We ran DFT (PBEsol) on TcBaO3 (space group Pm-3m) and found that its volume is 12.7 A^3/atom. We ran r2SCAN meta-GGA on CaH2 (space group P-62m) and found that its volume is 11.7 A^3/atom. Measurements on CaH2 (Pnma) find a volume of 12.23 Å³/atom (293 K, diffraction). We ran r2SCAN meta-GGA on OsAlO4 (space group P-421m) and found that its volume is 9.9 A^3/atom. When Ba2Ge2Bi (space group C2/m) is calculated with r2SCAN meta-GGA, the volume is 35.3 A^3/atom. When Zr2SrO5 (space group C2/m) is calculated with r2SCAN meta-GGA, the volume is 14.0 A^3/atom. When ScCuSrF6 (space group P-1) is calculated with r2SCAN meta-GGA, the volume is 13.3 A^3/atom. When HfLa2O4 (space group P3m1) is calculated with r²SCAN+rVV10, the volume is 17.2 A^3/atom. We ran r2SCAN meta-GGA on Mo4Ti3C5 (space group R-3m) and found that its volume is 11.2 A^3/atom. We ran r2SCAN meta-GGA on LiCo2Rh (space group P4mm) and found that its volume is 11.7 A^3/atom. When YAuF6 (space group P42/m) is calculated with r2SCAN meta-GGA, the volume is 20.5 A^3/atom. We ran r2SCAN meta-GGA on HfSr3O5 (space group P-1) and found that its volume is 15.9 A^3/atom. When AlAg5S4 (space group P-421m) is calculated with r²SCAN+rVV10, the volume is 20.2 A^3/atom. When Ti8MnCu7 (space group P4mm) is calculated with r2SCAN meta-GGA, the volume is 14.3 A^3/atom. We ran r²SCAN+rVV10 on BaY2WTe6 (space group P21/m) and found that its volume is 32.7 A^3/atom. When Ni2Mn3Pa (space group Amm2) is calculated with r2SCAN meta-GGA, the volume is 15.2 A^3/atom. We ran r²SCAN+U on Fe2Co3Ca3O12 (space group Ia-3d) and found that its volume is 11.7 A^3/atom.